Computed values

formula, space group, case, observed, functional, remark, work function Φ [eV]
PdPtGe2, Pmc2_1, "(010) facet, film 18.8 angstroms in thickness", -, WC, -, 4.70
hcp Ru, P63/mmc, "(0001) surface, 10.6 Å film", work function 5.4 eV ((0001) face), DFT (PBEsol), -, 5.07
Ti2SiGe, P-6m2, "(010) surface, 7.0 Å film", -, DFT (PBE), -, 3.42
Ru2GaP, P21, "(100) surface, 14.3 Å film", -, DFT (PBEsol), -, 4.46
Pb7La3, Cmmm, "(100) facet, film 9.5 angstroms in thickness", -, PBE+D3(BJ), -, 3.48
Pt3CrSe8, P2/m, "2D form, 1 layer thick", -, DFT (LDA), -, 5.54
Ga2Y, P6/mmm, "(11-20) facet, film 10.6 angstroms in thickness", -, DFT (PBEsol), -, 4.35
Hg2Mg, -, "(001)-cut slab, approximately 14 Å thick, indexed in the ordered unit cell, with Pb on the outermost Hg sites", -, DFT (PBEsol), -, 3.69
PdMgO2, R-3m, "(10-10) facet, film 5.3 angstroms in thickness", -, DFT (LDA), -, 5.37
WTiS2Se2, -, 2D form, -, optB86b-vdW, -, 5.94
YP, Fm-3m, "(001) facet, film 16.8 angstroms in thickness", -, DFT (PBEsol), -, 4.19
LiB2C4, Amm2, "(010) facet, film 3.9 angstroms in thickness", -, DFT (PBEsol), -, 5.24
WGeSi, -, "(100)-cut slab, ~8 Å thick", -, DFT (PBEsol), -, 4.87
NbP, P-6m2, "(11-20) facet, film 6.7 angstroms in thickness", -, DFT (PBE), -, 4.06
SnGe3AsS2Cl, Pm, "2D form, 2-layer stack", -, DFT (LDA), doubtful, 4.50
fcc Ba, -, "(111) facet, film 7.1 angstroms in thickness", "Ba (phase not stated): work function 2.52 eV (approximate, surface-state dependent, photoelectric effect)", DFT (LDA), -, 2.60
Sn3NbS8, -, 2D form, -, DFT (PBEsol), -, 5.84
InLa3, -, "(111)-cut slab, ca. 9 Å thick, outermost indium exchanged for tin", -, hybrid DFT (HSE06), doubtful: this k-mesh is coarse for a metal, 2.91
SnNi2Sc2, P4/mbm, "(100) facet, film 10.7 angstroms in thickness", -, DFT (PBE), -, 3.26
1T-TiSe2, -, "2D form, 3-layer stack", -, DFT (LDA), -, 5.52
Mo2W, Fmmm, "(001) facet, film 13.3 angstroms in thickness", -, DFT (PBEsol), -, 4.65
Ni2MgSn, Fm-3m, "(110) surface, 6.5 Å film", -, DFT (r2SCAN), -, 4.32
Ti2VC3, Immm, "(001) surface, 9.0 Å film", -, DFT (LDA), -, 3.49
PdPtSe2S2, P2_1/c, "(010) facet, film 8.3 angstroms in thickness", -, DFT (PBE), -, 5.22